Computed values

## In3Co4Au [P-6m2]
DFT (r2SCAN) results
DOS near E_F (about ±0.2 eV): 0.822 states/eV per atom
spin polarisation near the Fermi level: -61.58 %
maximum atom-resolved spin moment: 2.112 μ_B

## CeLaCo2Si2 [P4mm], -0.5% biaxial strain in the (001) plane
DFT-PBEsol results
net magnetization: 0.24 μB per atom

## CuF2 [Pbca], +0.5% uniaxial strain along [100]
rVV10 results
maximum atom-resolved spin moment: 0.641 μ_B
ΔE vs. the undeformed cell: 0.062 meV/atom
uniaxial stress (+ tensile, − compressive): 0.343 GPa
expt.: unstrained CuF2 (monoclinic distorted rutile, P21/c): ordered moment = 0.75 μB (for Cu, neutron powder diffraction)

## GaYO3 [R-3c], using the YAlO3 cell parameters
WC results
conduction-band effective mass: 0.58 m₀

## Pb2GeS3 [P-3m1]
DFT-PBEsol results
ΔH_f: -0.45 eV per atom

## ordered Sc0.5Al0.5N [R-3m]
SCAN results
calculated lowest direct band-gap energy E_dir: 3.073 eV

## Mo2WRu [Fm-3m], using the NbWMo2 cell parameters
DFT-PBE results
calculated band-gap energy: 0.00 eV

## HfMn2V [Fm-3m]
DFT-PBEsol results
bulk modulus B: 200 GPa

## AlB2N3 [Amm2]
PBE+D3(BJ) results
conduction-band effective mass: 0.73 m₀

## ordered W0.5Mo0.5O2 [P-6m2]
DFT (LDA) results
remark: without LO-TO splitting
highest phonon wavenumber at q = 0 (without LO–TO splitting): 747 cm-1

## AgInS2 (silver indium sulfide) [R3m]
PET-OMat-S (machine-learned potential) results
atomic volume: 22.5 Å³/atom
expt.: AgInS2 (R-3m): volume = 19.76 Å³/atom (diffraction)

## Ag3Sb [Pmm2], ε_biax = -2% in the (100) plane
DFT (r2SCAN) results
atomic volume: 19.5 Å³/atom
expt.: unstrained Ag3Sb (Pmm2): volume = 18.69 Å³/atom (diffraction)

## fluorite-type cobalt disilicide, shear strain of +4.5% between the [001] and [110] directions
GFN1-xTB (tight binding) results
minimum optical phonon frequency ω_min at the Γ point (imaginary modes negative): 301.2 cm-1

## ordered CdTe0.75Se0.25 [P-43m], ε_biax = -1.5% in the (111) plane
PET-OMAD-S (machine-learned potential) results
ΔE vs. the undeformed cell: 3.293 meV/atom
average in-plane stress (tensile positive): -1.085 GPa

## Nb2TaC3 [Immm]
DFT (r2SCAN) results
remark: without LO-TO splitting
highest phonon wavenumber at q = 0 (without LO–TO splitting): 636 cm-1

## SnPbCs2Br6 [Fm-3m]
DFT (LDA) results
conduction-band effective mass: 0.11 m₀

## bcc vanadium, under an applied pressure of 5 GPa
DFT-PBEsol results
atomic volume: 12.7 Å³/atom
expt.: V (Im-3m) at ambient pressure: volume = 13.73 Å³/atom (diffraction)

## hexagonal Ge2Bi2Te5 [P-3m1], -1% biaxial strain in the (0001) plane
r2SCAN+rVV10 results
atomic volume: 30.9 Å³/atom

## AlSc2N3 [P-3m1]
DFT (LDA) results
remark: doubtful: the gap is so narrow that the bands may be inverted
conduction-band effective mass: 0.28 m₀

## Ni3CoGe2Si2 [Pm]
DFT-PBE results
DOS near E_F (about ±0.2 eV): 0.285 states/eV per atom

## SnTe, sheet
DFT-PBE results
calculated band-gap energy: 0.72 eV

## cubic aluminum nitride [F-43m]
PBE+D3(BJ)-ATM results
atomic volume: 10.5 Å³/atom
expt.: AlN (P63mc): volume = 10.43 Å³/atom (diffraction)

## ordered ZrGe0.5Si0.5O4 [I-4], uniaxial strain ∥ [100]: +0.8%
HSE06@PBE results
calculated lowest direct band-gap energy E_dir: 6.158 eV

## ZrWS3Se [P3m1]
GFN1-xTB (tight binding) results
remark: doubtful: it relaxed to a cell whose proportions differ from the given one's by over 8%
calculated band-gap energy: 0.09 eV